Computed values

[MACE-MPA-0 (machine-learned potential)] Mg1 Pt2 Sr1 Ti1 (space group I-4m2): formation energy per atom = -0.76 eV atom⁻¹
[PBEsol+DMFT] C4 O4 Ru1 (space group Ibam): maximum dynamically screened moment of a d shell in the paramagnetic state = 0.000 Bohr magnetons, maximum instantaneous local moment of a d shell = 1.407 Bohr magnetons
[DFT-PBEsol] Ag1 Sn1 Sr1 Zn2 (space group Imm2): frequency of the lowest Γ-point optical mode (negative values denote imaginary frequencies) = 65.30 cm-1, e-ph coupling constant = 0.549, electron mean free path (EMFP) at 300 K = 6.310 nm
[HSE06+D3(BJ)] 2H-WSe2, +2.25% biaxial strain in the (0001) plane, other dimensions held: theoretical band gap = 1.27 eV [measured: unstrained WSe2 (2H, P63/mmc): band gap = 1.2 eV]
[DFT-PBEsol] BiTeS (space group C2/m): unit-cell parameter a = 15.14 Å, lattice parameter b = 4.244 Å, c = 5.666 Å, theoretical density = 6.768 g/cm3, average nearest-neighbor distance = 2.727 Å, lattice angle β of the conventional cell = 96.32 deg
[rMS-RPBEl] Ca1 S2 (space group I4/mcm): orientationally averaged effective hole mass (harmonic average) = 0.505 m₀
[SCAN+rVV10] Li1 O1 (space group P42/mmc): atomic volume = 10.2 A^3/atom [measured: Li1 O1 (P63/mmc): volume = 8.37 Å³/atom (diffraction)]
[PET-OMat-S (machine-learned potential)] ordered BaZn0.5Cd0.5 (space group P4/mmm): frequency of the lowest Γ-point optical mode (negative values denote imaginary frequencies) = 37.37 cm-1